Simulation summary

crystal & space group & case & theory & remark & result & lab value \\
\hline
SrRh2 & P63/mmc & (10-10) surface, 14.0 Å film & LDA & - & density of states within about 0.2 eV of the Fermi level 1.174 states/eV per atom & - \\
Ca2MgZnBi4 & I-4m2 & neutral Zn-on-Bi antisite (4-fold site), 32-atom cell, from the pure elements & WC & doubtful: it includes the strain energy of another functional's geometry & formation energy 1.78 eV & - \\
HfNb$_2$C$_2$ & C2/m & Zr substituting for Hf ($\mathrm{Zr_{Hf}}$), 1 in 7 & r2SCAN+SOC & - & density of states within about 0.4 eV of the Fermi level 0.313 states/eV per atom & - \\
Sc$_2$Zr$_2$BiAs & I4mm & Pb substituting for Bi ($\mathrm{Pb_{Bi}}$), 1 in 5 & SOGGA & - & density of states within about 0.4 eV of the Fermi level 0.879 states/eV per atom & - \\
Ag$_2$GaAl$_4$(11$\bar{2}$0) & R$\bar{3}$m & 7.5 Å film & r2SCAN & - & surface energy 0.85 J/m2 & - \\
zincblende MgSe & - & Cr substituting for Mg ($\mathrm{Cr_{Mg}}$), 12.5% Cr & HSE06 & doubtful: differences from other cells or methods may come from unequal k-meshes, smearings or other settings & calculated widest gap near the Fermi level 0.966 eV; calculated gap between filled and empty levels 0.966 eV & undoped MgSe (zincblende, F-43m): band gap 4.0 eV \\
ordered In$_{0.875}$Ga$_{0.125}$P$_{0.5}$As$_{0.5}$ & R3m & neutral native P interstitial ($\mathrm{P_{i}}$), 48-atom cell & r2SCAN+D3(BJ) & - & calculated gap between filled and empty levels 0.000 eV & - \\
K$_2$PbMoWO$_8$ & R3m & - & evGW@r2SCAN & doubtful: the step to a band edge, which was taken from another method's bands, may not hold here & calculated band gap 6.02 eV & - \\
Rh$_2$Co$_3$(101) & I4/mmm & 10.3 Å film & PBEsol & - & work function 4.72 eV & - \\
SnSi11 & P31m & neutral Si vacancy (site 5 of 5), 36-atom cell & PBEsol & - & mean outward shift of the defect site's first shell of neighbours -0.150 Å; largest shift of a host atom 0.254 Å & - \\
ZrPdCuIn & F$\bar{4}$3m & - & PBEsol & - & volume 16.8 Å³/atom & - \\
chalcopyrite ZnGeP$_2$ & I$\bar{4}$2d & Pb substituting for Ge ($\mathrm{Pb_{Ge}}$), 10% Pb & PBEsol & - & calculated widest gap near the Fermi level 0.935 eV; calculated gap between filled and empty levels 0.935 eV & undoped ZnGeP2 (I-42d): band gap 2.0 eV (single crystal, absorption edge and electroreflectance) \\
UO$_2$Br & Cmcm & 2D slab, 1 layer & r2SCAN+D3(BJ) & - & cleavage energy 0.22 J/m2 & - \\
LaNiO6I & P312 & (11-20) surface, 7.8 Å film & r2SCAN+rVV10 & - & magnetic moment 0.07 μB/atom & - \\
LiCaAs & - & slab cut parallel to the (001) plane, about 8 Å thick, with Ba for the outermost Ca & PBEsol & - & electron affinity 1.39 eV & - \\
KCuS & Pnma & (001) surface, 6.2 Å film & HSE06 & - & electron affinity 1.17 eV & - \\
TaWS2Se2 & Cm & sheet, 1 layer & LDA & doubtful: it includes the strain energy of another functional's geometry & formation energy -0.84 eV/atom & - \\
Nb5Si3 & Fmmm & Y substituting for Nb (site 3 of 3), 1 in 20 & MS-PBEl & doubtful: it includes the strain energy of another functional's geometry & substitution energy 0.89 eV & - \\
GaSF & - & neutral vacant Ga site ($\mathrm{Va_{Ga}}$) in a sheet, 48-atom cell & PBEsol & doubtful & ionization potential 6.64 eV & - \\
Zr$_2$NiZn$_3$ & P6$_3$/mmc & W substituting for Zr ($\mathrm{W_{Zr}}$), 1 in 12 & AM05 & doubtful: it includes the strain energy of another functional's geometry & substitution energy 1.56 eV & - \\
Ni3Sn-type Ti$_3$In & - & Zr substituting for In ($\mathrm{Zr_{In}}$), 16.7% Zr & BEEF-vdW & - & density of states within about 0.4 eV of the Fermi level 1.313 states/eV per atom & - \\
SbVO$_4$ & I4$_1$md & neutral vacant vanadium site ($\mathrm{Va_{V}}$), 24-atom cell, from the pure elements & r2SCAN+D3(BJ) & - & formation energy 6.83 eV & - \\
ordered GaSe$_{0.75}$S$_{0.25}$ & Pmc2$_1$ & 2D slab, 1 layer & PET-OMat-S+D3(BJ) (machine-learned potential) & - & cleavage energy 0.29 J/m2 & - \\
Zr$_5$CoPb$_3$ & P6$_3$/mcm & Al substituting for Co ($\mathrm{Al_{Co}}$), 1 in 4 & r2SCAN & - & lattice constant a 8.781 Å; lattice constant c 5.910 Å; mean distance from the doped site to its 6 nearest neighbours 2.720 Å; change in volume per atom 0.692 % & - \\